{"formula": "Mn3WO6", "sg": "R-3", "xc": "r²SCAN+U+rVV10", "remark": "the magnetic order is undecided", "largest atomic magnetic moment [μ_B]": 4.13, "Js [T]": 0.00, "min(E_non-FM) − EFM [meV per magnetic atom]": -15, "experiment": "Mn3WO6 (Ni3TeO6-type, R3): ordered moment 4.4 μB (for Mn, 5 K, neutron powder diffraction)"}